First-principles data

CdY2Ag in P4/mmm, biaxial ε_∥ = +1.2%, (001) plane by MACE-MPA-0 (machine-learned potential) -> V/N 25.6 A^3/atom
Ru2CuAg in Pmmm by PET-OMAD-S (machine-learned potential) -> V/N 13.9 A^3/atom
Mg2HfO4 in C2/m by SevenNet-0 (machine-learned potential) -> V/N 13.1 A^3/atom
Cu2HgBrCl2I in P1, biaxial ε_∥ = +1.6%, (001) plane by PBEsol -> V/N 26.7 A^3/atom
B2NP in P-4m2 by PET-OMat-S (machine-learned potential) -> V/N 8.8 A^3/atom
HfSn2Se6 in R-3 by rVV10 -> V/N 26.9 A^3/atom
Zr2SnN in P6_3/mmc by HSE06 -> V/N 17.1 A^3/atom
CaScS2 in R-3m by PET-OMat-S (machine-learned potential) -> V/N 20.1 A^3/atom
MoMnFeAl in P4mm, biaxial ε_∥ = +2.4%, (100) plane by PBEsol -> V/N 12.6 A^3/atom
calcium hexafluorotitanate in Fm-3m by TM -> V/N 17.7 A^3/atom [lab value: CaTiF6 (R-3m): volume = 16.99 Å³/atom (diffraction)]
InCdBiBr6 in P312 by PBEsol -> V/N 34.9 A^3/atom
BiGaO3 in Cm, at 12 GPa by r2SCAN+D3(BJ)-ATM -> V/N 11.6 A^3/atom
Hg2SnSiAs4 in I-42m by SevenNet-0 (machine-learned potential) -> V/N 27.7 A^3/atom
sodium tetraiodoindate in I-4 by r2SCAN+rVV10 -> V/N 45.1 A^3/atom [lab value: NaInI4 (P21/c): volume = 42.34 Å³/atom (diffraction)]
MgHg4Se4Te in I-4m2, biaxial ε_∥ = +2.4%, (001) plane by PBEsol -> V/N 29.6 A^3/atom
Li2MgZnN2 in R3m by r2SCAN -> V/N 9.9 A^3/atom